LuAuO2 in P6_3/mmc, no. 194 was studied in hybrid DFT (HSE06), where its computed min. direct gap equals 3.579 eV.
BePb3S4 in I-42m, no. 121 was studied in HLE17, where its harmonic average of the effective mass of holes over crystal directions equals 0.610 m₀.
Within HISS, AuZn3 in Pm-3m, no. 221 (in the unit cell of AuNi3) is found to have a DOS within ~0.2 eV of EF of 0.155 states/eV per atom and a mean Fermi velocity ⟨vF⟩ of 17.21 10⁵ m/s.
HfPd2 in Fmmm, no. 69 was studied in HISS, where its atomic volume equals 17 Å^3/atom.
In2Pd3Zn in P4/mmm, no. 123 was studied in SevenNet-0 (machine-learned potential) (remark: without LO-TO splitting), where its maximum zone-center phonon frequency (no LO-TO splitting) equals 148 cm-1.
In experiments on unstrained ZnV2O6 (C2/m), the smallest direct gap is 2.6 eV (powder, diffuse reflectance). Within BLYP, ZnV2O6 in C2, no. 5 (shear strain of +3.6% between the [010] and [001] directions) is found to have a computed min. direct gap of 2.403 eV.
Within DFT (PBEsol), Cd3Hg2Te5 in R3m is found to have an atomic volume of 34 Å^3/atom.
PdTe2Se3 in Pm, no. 6 was studied in PET-OMAD-S (machine-learned potential), where its shear modulus (VRH average) equals 19.67 GPa, its modulus of elasticity (Hill average) equals 50.41 GPa, its maximum zone-centre vibrational frequency of the computational cell equals 199.9 cm-1, its νH equals 0.282, its longitudinal acoustic velocity (polycrystalline average) equals 3.062 km/s and its isotropic aggregate VS equals 1.689 km/s.
ordered MgSe0.6Te0.4 in Imm2, no. 44 was studied in PET-MAD-S 1.6 (machine-learned potential), where its formation enthalpy equals -1.3 eV per atom.
Al2NP in R3m was studied in vdW-DF-C09, where its softest optical mode frequency at q = 0 (negative if unstable) equals 146.5 cm-1.
SnSi3O8 in P3 was studied in DFT (r2SCAN), where its atomic volume equals 17 Å^3/atom.
Within DFT (PBEsol), GdVO4 in P4/nbm, no. 125 (uniaxial strain ε = -3% along [110]) is found to have a magnetic moment per atom of 1.2 Bohr magnetons per atom.